First-principles data

Within MACE-MPA-0 (machine-learned potential), Cd4HgS3Te2 (space group Cm) is found to have a mean atomic volume of 30 A^3/atom.
In4AsSb3 (space group Pmm2) was studied in r²SCAN, where its mean atomic volume equals 33 A^3/atom.
Sc8Ru2ZnCu (space group I4/mmm) was studied in GGA-PBEsol, where its mean atomic volume equals 19 A^3/atom.
HfTi2Cr2N5 (space group R3m) (R3m-ordered, unlike-pair fraction 10%) was studied in MACE-MPA-0 (machine-learned potential) (remark: not the ground state), where its mean atomic volume equals 10 A^3/atom.
Within r²SCAN, Zn3Hg5Se4Te4 (space group Cm) (P1-ordered, unlike-pair fraction 50%) is found to have a mean atomic volume of 30 A^3/atom.
Cs2NaCrF6 (space group Fm-3m) was studied in LDA+U, where its mean atomic volume equals 15 A^3/atom. When Cs2NaCrF6 (R-3m) is measured, the volume is 17.06 Å³/atom (diffraction).
CuAu5 (space group P2/m) was studied in MACE-MPA-0 (machine-learned potential), where its mean atomic volume equals 17 A^3/atom.
Within HSE, CsRbH2Cl4 (space group I422) (0.5 GPa) is found to have a mean atomic volume of 28 A^3/atom.
Within r²SCAN, Ba2SrCdTe4 (space group Imma) (Imma-ordered, unlike-pair fraction 62%) is found to have a mean atomic volume of 39 A^3/atom.
Within CHGNet 0.3.0+D3(BJ) (machine-learned potential), Sr3GeO (space group Pnma) (biaxial ε_∥ = +0.75%, (001) plane) is found to have a mean atomic volume of 26 A^3/atom. In the lab, unstrained Sr3GeO (Pnma) shows a volume of 25.73 Å³/atom (diffraction).
NbPt (space group P2/m) was studied in SCAN, where its mean atomic volume equals 16 A^3/atom.
Within DFT-LDA, MnFe3Co3Pt (space group P4mm) (remark: not the ground state; doubtful) is found to have a mean atomic volume of 11 A^3/atom.
BaPd2Te4 (space group P21/m) was studied in MACE-MPA-0 (machine-learned potential), where its mean atomic volume equals 32 A^3/atom.
Within rev-vdW-DF2, Ge2TeSe (space group P4/mmm) (uniaxial [110] strain of +0.5%) is found to have a mean atomic volume of 25 A^3/atom.
PdPb (space group Pnma) was studied in DFT-LDA, where its mean atomic volume equals 20 A^3/atom.
Within GGA-PBEsol, Cu3CS4 (space group I-42m) (uniaxial [001] strain of -1%) is found to have a mean atomic volume of 15 A^3/atom.
Mo3Si4C7 (space group R3m) (at 7.5 GPa) was studied in PET-OMat-S (machine-learned potential), where its mean atomic volume equals 11 A^3/atom.
Within GGA-PBEsol, Cs4Ag2PBi (space group Amm2) is found to have a mean atomic volume of 38 A^3/atom.
Within GGA-PBEsol, Ca2Pt2GaSn3 (space group Cm) (0.5 GPa) is found to have a mean atomic volume of 21 A^3/atom.
Ga2Al2BAs5 (space group R3m) (-2.4% uniaxial strain along [0001]) was studied in GGA-PBEsol, where its mean atomic volume equals 21 A^3/atom.
A15 niobium stannide was studied in HSE, where its mean atomic volume equals 18 A^3/atom. In experiments on it, the volume is 18.42 Å³/atom (diffraction).
Within r²SCAN, molybdenum phosphide (space group P6_3/mmc) (biaxial ε_∥ = -1%, (0001) plane) is found to have a mean atomic volume of 14 A^3/atom. Experimentally, unstrained MoP (P-6m2) has a volume of 14.35 Å³/atom (diffraction).
RuNiAl2 (space group P4/mmm) (+2% biaxial strain in the (100) plane) was studied in PET-OMat-S (machine-learned potential), where its mean atomic volume equals 13 A^3/atom.
Within r²SCAN+rVV10, CrSn2TaO8 (space group Immm) is found to have a mean atomic volume of 11 A^3/atom.